r2SCAN+rVV10 run on monoclinic CrSeI in P21/m finished: average volume per atom = 26.9 Å³ per atom
r2SCAN+rVV10 run on tetragonal Mo8CP3 in P422 finished: average volume per atom = 13.4 Å³ per atom
GFN1-xTB (tight binding) run on Ge in I4/mmm finished: average volume per atom = 25.5 Å³ per atom; vs measured: Ge (Fd-3m): volume 22.63 Å³/atom (298 K, diffraction)
PET-OMat-S (machine-learned potential) run on triclinic Zn2Sn2PAs3 in P1 finished: average volume per atom = 25.5 Å³ per atom
PBEsol run on tetragonal BaMgAg in P4/nmm finished: average volume per atom = 30.2 Å³ per atom
PBEsol run on monoclinic Hf7TiSn4 in C2/m finished: average volume per atom = 20.5 Å³ per atom
optPBE-vdW run on monoclinic Mg2TaN3 in C2/m finished: average volume per atom = 10.6 Å³ per atom
r²SCAN run on orthorhombic Hf3TiTa4Si4 in Amm2 finished: average volume per atom = 17.4 Å³ per atom
HSE06 run on monoclinic BeCd2ZnTe4 in Cm finished: average volume per atom = 30.4 Å³ per atom
HSE06 run on CdHgSe2 in Cm finished: average volume per atom = 29.2 Å³ per atom
PBEsol run on lautite (CuAsS) in Pnma finished: average volume per atom = 18.9 Å³ per atom; vs measured: volume 19.35 Å³/atom (298 K, diffraction)
AM05 run on rhombohedral Mo2V3Co in R-3m finished: average volume per atom = 13.3 Å³ per atom
PBEsol run on triclinic Zn2Si2Bi3Sb in P1 finished: average volume per atom = 29.2 Å³ per atom
PET-MAD-S 1.6 (machine-learned potential) run on tetragonal Zr5Cu2Ga in I4/mmm (remark: doubtful: it relaxed to a cell whose proportions differ from the given one's by over 8%) finished: average volume per atom = 18.7 Å³ per atom
r2SCAN+SOC run on WRu2Pt in Cmcm finished: average volume per atom = 14.3 Å³ per atom
r²SCAN run on RhNiAl2 in Fm-3m finished: average volume per atom = 12.6 Å³ per atom